Computed values

Compound & Space group & Theory & Remark & Result & experiment \\
\hline
Mg$_{2}$CdHgZnSe$_{5}$ & Cm, no. 8 & HISS+SOC & - & calculated VBM–CBM gap 2.23 eV & - \\
MgRu$_{2}$Al$_{3}$ & P4/mmm, no. 123 & LDA & - & V/N 14.4 Å3/atom & - \\
RbCeS$_{2}$ & R$\bar{3}$m, no. 166 & GGA-PBEsol & - & V/N 28.5 Å3/atom & volume = 29.77 Å³/atom (293 K, diffraction) \\
RhNi$_{2}$Zn$_{3}$ & P4/mmm, no. 123 & HSE & doubtful: it includes the strain energy of another functional's geometry & ΔE$_{f}$ -0.37 eV/atom & - \\